According to r2SCAN+D3(BJ), Li2MgCdF6 in P4/mmm has a calculated lowest direct bandgap of 5.814 eV.
According to DFT-HSE06, Cd<sub>6</sub>HgTe<sub>7</sub> in R3m has a calculated lowest direct bandgap of 1.054 eV.
According to DFT (LDA), InB<sub>3</sub>N<sub>2</sub>P<sub>2</sub> in Pmm2 (+3% biaxial (010) strain at constant perpendicular cell length) (remark: doubtful: the gap is so narrow that the bands may be crossed or inverted) has a calculated lowest direct bandgap of 0.348 eV.
According to DFT-HSE06, NaLiMgZrSe<sub>4</sub> in P2/m has a calculated lowest direct bandgap of 1.342 eV and a hole eff. mass (directional harmonic avg.) of 0.473 m₀.
At the PBEsol0 level, Sn2S3Se in P-1 (-3.6% biaxial strain in the (001) plane) shows a calculated lowest direct bandgap of 1.908 eV.
According to rev-vdW-DF2, MoO<sub>3</sub>-II (-1.5% strain applied along the [100] axis) has a calculated lowest direct bandgap of 2.335 eV. As measured, MoO3 (orthorhombic alpha-MoO3, Pnma) has a smallest direct gap of 3.2 eV (nanostructure, diffuse reflectance spectroscopy).
At the DD-RSH-CAM level, alpha-N in Pa-3 shows a calculated lowest direct bandgap of 15.15 eV. Measurements on N2 (Pa-3) find an optical gap of 8.5 eV (film, 6 K, VUV absorption).
According to DFT-HSE06, In<sub>2</sub>Al<sub>2</sub>As<sub>3</sub>Sb in Fmm2 (same cell size and shape as In<sub>2</sub>Ga<sub>2</sub>As<sub>3</sub>Sb) has a calculated lowest direct bandgap of 1.160 eV.
At the GW (G0W0 from PBE) level, HfSnSe<sub>4</sub> in P-3m1 (+2% biaxial (0001) strain at constant perpendicular cell length) shows a calculated lowest direct bandgap of 1.669 eV.
At the DFT-HSE06 level, tetragonal CaTiO<sub>3</sub> in I4/mcm (under uniaxial strain of +2.4% in the [100] direction, other dimensions fixed) shows a calculated lowest direct bandgap of 3.732 eV, a strain energy E<sub>s</sub> of 5.537 meV/atom and a uniaxial stress (+ tensile, − compressive) of 7.113 GPa. Measurements on unstrained CaTiO3 (orthorhombic perovskite, Pnma) find a smallest direct gap of 3.5 eV (Gamma-Gamma, approximate).
At the DFT-HSE06 level, Mg<sub>4</sub>TiSnO<sub>8</sub> in P-1 (-1.5% biaxial (001) strain at constant perpendicular cell length) shows a calculated lowest direct bandgap of 4.428 eV.
At the DFT-HSE06 level, Ba<sub>2</sub>CaS<sub>3</sub> in P-3m1 shows a calculated lowest direct bandgap of 3.438 eV.
According to CAM-B3LYP, Al<sub>6</sub>As<sub>5</sub>Sb in Pm has a calculated lowest direct bandgap of 4.355 eV and a median optical transition energy of 7.864 eV.
According to GW (G0W0 from HSE06), Sc<sub>2</sub>Sb<sub>4</sub>O<sub>8</sub>BrCl in I4/mmm has a calculated lowest direct bandgap of 2.808 eV.
According to evGW0@r2SCAN, NaLiGeTeO<sub>6</sub> in R3 ((0001) in-plane biaxial strain of -2%) has a calculated lowest direct bandgap of 7.154 eV.
According to SCAN, Cs<sub>2</sub>CuBrCl<sub>6</sub> in I4/mmm (+3% shear, axes [001] and [100]) has a calculated lowest direct bandgap of 0.904 eV.